DD-RSH-CAM with spin-orbit coupling gives CsInTe₂ (space group C2/c) (on the r2SCAN+rVV10 structure) a computed minimum direct band gap of 2.67 eV.
HSEsol predicts that alpha-B₆O has a computed Eg of 2.83 eV.
PBE+D3 predicts that Lu₅Si₃ (space group P6₃/mcm) has a lattice parameter a of 8.131 Å and a c-axis length of 6.050 Å. Measurements on Lu5Si3 (P63/mcm) find a = 8.2, c = 6.142 Å (diffraction).
vdW-DF2 predicts that CuAs₂O₄ (space group P4₂/mbc) (remark: without LO-TO splitting) has an ω_max(Γ) of 681 cm^-1. When CuAs2O4 (P42/mbc) is measured, the highest zone-centre phonon is 806.4 cm⁻¹ (tetragonal trippkeite (schafarzikite type), 295 K, Raman spectroscopy).
HSEsol predicts that CsMnBr3 (space group P63/mmc) (remark: in its own antiferromagnetic order) has a magnetization M of 0.00 Bohr magnetons per atom.
r²SCANh gives melilite-type Sr₂CdGe₂OS₆ (on the r2SCAN structure) a computed minimum direct band gap of 3.64 eV. Experiment gives it a band gap of 3.62 eV (optical).
AM05 predicts that Ba3V2O8 (space group R-3m) has a lattice parameter a of 5.775 Å and a c-axis length of 21.213 Å. Experiment gives Ba3V2O8 (R-3m) a = 5.78, c = 21.34 Å (single crystal, 298 K).
revPBE+D3 predicts that wurtzite GaN (space group P63mc) has an incompressibility of 181 GPa. Experiment gives it a bulk modulus of 188 GPa (hexagonal).
vdW-DF-cx gives Ag₈SiS₆ (space group Pna2₁) (remark: it relaxed far from the starting structure) a lattice parameter a of 14.892 Å, a b of 7.348 Å and a c-axis length of 10.431 Å. As measured, it has a = 15.024, b = 7.428, c = 10.533 Å (diffraction, on the paper's own axes).
r²SCAN0 predicts that B2 CsCl has a highest phonon frequency as q → 0 including the nonanalytic term of 159 cm^-1 and a zone-center LO phonon frequency of 159 cm^-1. Experimentally, it has a zone-centre LO phonon of 160 cm⁻¹ (CsCl type).
r²SCAN+D4 gives SbTeI (space group C2/m) a volume of 36.3 A^3/atom. When it is measured, the volume is 34.63 Å³/atom (diffraction).
revTPSS predicts that zinc-blende CdTe (space group F-43m) has a νTO(Γ) of 132 cm^-1. Experiment gives it a zone-centre TO phonon of 138 cm⁻¹.
r²SCAN0 predicts that LaAu2Ge2 (space group I4/mmm) has a volume of 20.7 A^3/atom.
PBE0 gives CoTiO3 (space group R-3) (on the r2SCAN+U structure) a computed minimum direct band gap of 4.47 eV.
HSE06+D3 predicts that A15 V₃Si has a spin moment at the V site of 0.21 μB.
HSEsol gives niningerite (MgS) a highest phonon frequency as q → 0 including the nonanalytic term of 413 cm^-1 and a zone-center LO phonon frequency of 413 cm^-1. In experiments on MgS (Fm-3m), the zone-centre LO phonon is 430 cm⁻¹ (NaCl type).